Q: What does GGA-PBEsol give for bronze-phase TiO2 (001) (slab thickness = 12.7 Å) (remark: doubtful: the k-points may have missed a band edge, or a crossing of bands)?
A: The computed smallest direct gap is 2.772 eV.
As measured, bulk TiO2 (anatase, I41/amd) has a smallest direct gap of 3.5 eV.

Q: What does PBE+D3(BJ) give for BiSbTe3 (R3m, no. 160) (remark: doubtful: the gap is so narrow that the bands may be crossed or inverted)?
A: The computed smallest direct gap is 0.095 eV.

Task: estimate the HSE result for the (010) surface of Sn2Ge3SeTe4 (Cm) (8.5 Å film) (remark: doubtful: the k-mesh, or the interpolation on it, may be too coarse).
Answer: computed smallest direct gap 0.991 eV

Task: estimate the HSE result for the (100) surface of SrPbZrTiO6 (I-4) (11.4 Å film).
Answer: computed smallest direct gap 3.889 eV

Task: estimate the HSE06@PBE result for In2GaP2As (Imm2, no. 44).
Answer: computed smallest direct gap 1.447 eV

Task: estimate the GGA-PBEsol result for rock-salt MgS (110) (Fm-3m, no. 225) (slab thickness = 5.5 Å).
Answer: computed smallest direct gap 0.756 eV

Q: What does GGA-PBE give for beta-GaAlO3 (100) (slab thickness = 5.9 Å)?
A: The computed smallest direct gap is 2.947 eV.
In experiments on GaAlO3 (alloy, R-3c), the band gap is 6.45 eV (film, XPS energy-loss onset).

Q: What does GGA-PBE give for the (11-20) surface of CdHgBeTe3 (P3m1) (4.5 Å film)?
A: The computed smallest direct gap is 1.912 eV.

Task: estimate the PBE+D3(BJ) result for a two-dimensional (2D) nanosheet of AlOCl (Pmmn, no. 59) (number of layers: 2).
Answer: computed smallest direct gap 6.055 eV

Task: estimate the GGA-PBEsol result for alpha-NaVO3 (001) (C2/c, no. 15) (slab thickness = 11.1 Å).
Answer: computed smallest direct gap 2.999 eV
In experiments on bulk NaVO3 (C2/c), the band gap is 3.1 eV (powder, 295 K, diffuse reflectance).

Task: estimate the HSE06@PBE result for the (110) surface of tetragonal SiS2 (I-42d) (10.0 Å film).
Answer: computed smallest direct gap 3.610 eV

Q: What does r²SCAN give for Li4PH (001) (I41/a, no. 88) (slab thickness = 12.1 Å)?
A: The computed smallest direct gap is 1.881 eV.

Q: What does HSE give for a two-dimensional (2D) nanosheet of InOCl (Pmmn, no. 59) (number of layers: 2)?
A: The computed smallest direct gap is 4.248 eV.

Task: estimate the GGA-PBE result for MgHgSeTe (11-20) (R3m, no. 160) (slab thickness = 11.1 Å).
Answer: computed smallest direct gap 1.268 eV

Task: estimate the HSE06@PBE result for the (111) surface of Cs2PtI6 (Fm-3m) (13.0 Å film).
Answer: computed smallest direct gap 1.562 eV
Experimentally, bulk Cs2PtI6 (Fm-3m) has an optical gap of 1.3 eV (powder, UV-vis-NIR with integrating sphere).

Q: What does vdW-DF-cx give for a sheet of Sb4AsTe4Br (Cm) (2 layers)?
A: The computed smallest direct gap is 0.351 eV.

Task: estimate the r²SCAN result for Zn2PBr (R3m, no. 160).
Answer: computed smallest direct gap 0.291 eV

Task: estimate the PBE+D3(BJ) result for a sheet of β-InSe (P63/mmc) (2 layers).
Answer: computed smallest direct gap 1.125 eV
Experiment gives InSe (P63/mmc) a band gap of 1.34 eV (as the energy of the lowest free exciton, at 17 K, by optical absorption, on a single crystal).

Q: What does optB88-vdW give for a two-dimensional (2D) nanosheet of Janus PtSSe (P3m1, no. 156) (number of layers: 2)?
A: The computed smallest direct gap is 1.031 eV.

Task: estimate the HSE06@PBE result for CdZnSSe (11-20) (P3m1, no. 156) (slab thickness = 4.0 Å).
Answer: computed smallest direct gap 3.537 eV
When Cd0.5Zn0.5S0.5Se0.5 (wurtzite, P63mc) is measured, the band gap is 2.45 eV (film, 300 K, optical transmission).

Q: What does HSE06@PBE give for Cd3ZnSe2Te2 (010) (Cm, no. 8) (slab thickness = 8.9 Å)?
A: The computed smallest direct gap is 2.091 eV.

Q: What does HSE give for In2AsSb (11-20) (P3m1, no. 156) (slab thickness = 4.5 Å)?
A: The computed smallest direct gap is 2.192 eV.
When InAs0.50Sb0.50 (alloy, zinc blende, F-43m) is measured, the band gap is 0.11 eV (film, 5 K, magneto-infrared transmission).

Task: estimate the PBE+D3(BJ) result for wurtzite MgSe (10-10) (P63mc, no. 186) (slab thickness = 18.3 Å).
Answer: computed smallest direct gap 2.617 eV
As measured, bulk MgSe (zincblende, F-43m) has a band gap of 4.0 eV.

Q: What does LAK give for a two-dimensional (2D) nanosheet of SnSSe (P3m1, no. 156) (number of layers: 2)?
A: The computed smallest direct gap is 1.753 eV.